Formula & Space group & System & Functional & Remark & Result & expt. \\
\hline
HfTi3Si4 & Pmmm & +3% biaxial strain in the (010) plane & PBEsol & doubtful: the k-mesh, or the interpolation on it, may be too coarse & density of states within about 0.2 eV of the Fermi energy 0.536 states/eV per atom & - \\
YSiGeNbO$_8$ & I-4m2 & - & PBEsol & - & enthalpy of formation -2.73 eV per atom & - \\
VNCl & Cmmm & - & LDA & doubtful: it includes the strain energy of another functional's geometry & enthalpy of formation -1.19 eV per atom & - \\
MnP-type PtGe & Pnma & +2% axial strain along [010] at fixed cross-section & PBEsol & - & density of states within about 0.2 eV of the Fermi energy 0.268 states/eV per atom; strain energy per atom 4.420 meV atom⁻¹; uniaxial stress σ (positive in tension) 4.073 GPa & - \\
SbNbC2 & - & sheet, -1.2% uniaxial strain in its plane, at right angles to a shortest lattice vector & PBE+SOC & - & harmonic mean of the directional hole effective masses 0.634 m0 & - \\
Mo4SSe7 & P3m1 & - & rev-vdW-DF2 & - & enthalpy of formation -0.72 eV per atom & - \\
Pb$_2$SbF & P4/mmm & - & SevenNet-0 (machine-learned potential) & - & C$_{44}$ 11.72 GPa; polycrystalline Poisson's ratio ν (Hill average) 0.378; polycrystalline longitudinal sound velocity 2.777 km/s; speed of sound (shear waves, polycrystal) 1.232 km/s; Debye temperature from elastic wave velocities 135.7 K & - \\
InAl7N8 & P3m1 & +2% biaxial strain in the (10-10) plane, other dimensions held & PBEsol & doubtful & strain energy per atom 11.78 meV atom⁻¹ & - \\
CoNi$_3$Si$_8$ & Pm-3m & - & r²SCAN & doubtful & density of states within about 0.4 eV of the Fermi energy 0.138 states/eV per atom & - \\
HfZrCN & R3m & -2.4% biaxial strain in the (0001) plane & PBEsol & - & mean atomic volume 11.7 Å^3/atom & - \\
Sn$_3$SSe$_2$ & Immm & - & PET-MAD-S 1.6 (machine-learned potential) & - & minimum optical phonon frequency ω$_{min}$ at the Γ point (imaginary modes negative) -103.1 cm⁻¹ & - \\
Zn$_6$S$_5$Se & P-4m2 & - & PBEsol & - & C$_{33}$ 103.3 GPa; C$_{44}$ 46.39 GPa; polycrystalline Poisson's ratio ν (Hill average) 0.308; polycrystalline longitudinal sound velocity 5.228 km/s; speed of sound (shear waves, polycrystal) 2.752 km/s; Debye temperature from elastic wave velocities 339.2 K & - \\
Ni$_2$InSb & Pmn2$_1$ & uniaxial [010] strain of -1.5% & PBE & - & mean atomic volume 17.1 Å^3/atom & - \\
ordered Ga$_{0.5}$Al$_{0.5}$As & Pmc2$_1$ & - & PBE & - & mass per unit volume 4.304 g cm⁻³; mean distance to the closest neighbouring atom 2.483 Å & - \\
ordered Cd$_{0.5}$Hg$_{0.5}$Se & P3m1 & +0.5% isotropic strain within the (0001) plane & PBE & - & mean atomic volume 30.5 Å^3/atom & - \\
SnSi$_5$C$_6$ & Cm & - & PBE & - & lattice parameter a 16.54 Å; unit-cell parameter b 3.166 Å; cell parameter along the c axis 5.211 Å; mass per unit volume 4.031 g cm⁻³; mean distance to the closest neighbouring atom 1.909 Å; angle β between the conventional lattice vectors a and c 90.09 ° & - \\
PbTe & P63/mmc & -3% biaxial strain in the (0001) plane & PBE & without LO-TO splitting & maximum zone-center phonon frequency (no LO-TO splitting) 107 cm⁻¹ & unstrained PbTe (Fm-3m): highest zone-centre phonon = 31.7 cm⁻¹ (a transverse optical mode, at 300 K) \\
ZrGe$_2$SiO$_8$ & Cmmm & +1.6% isotropic strain within the (001) plane & PBE & - & computed energy band gap 1.88 eV & - \\
MnFe$_3$Ni$_4$ & I4/mmm & - & PBE & - & mean atomic volume 11.5 Å^3/atom & - \\
Fe$_2$Pt$_3$Pd$_3$ & P4mm & lattice fixed to that of Fe$_2$Pt$_3$Ni$_3$ & PBEsol & - & net spin moment 0.97 μ_B/atom & - \\
Mn$_2$CoNi & Pmmm & +2.4% isotropic strain within the (010) plane & MEAM (force field) & - & mean atomic volume 11.7 Å^3/atom & - \\
ZnO & - & nanosheet, biaxial strain ε$_∥$ = +0.75% & r²SCAN & - & E$_{vac}$ − E$_{CBM}$ 3.21 eV & - \\
YZrS$_2$ & R-3m & - & r²SCAN & - & density of states within about 0.2 eV of the Fermi energy 0.452 states/eV per atom; average Fermi velocity 7.509 10⁵ m/s & - \\
Hf$_2$ZrNb$_2$N$_5$ & R-3m & -2% isotropic strain within the (0001) plane & MACE-MPA-0 (machine-learned potential) & - & strain energy per atom 9.794 meV atom⁻¹; mean biaxial stress (tension positive) -6.940 GPa & - \\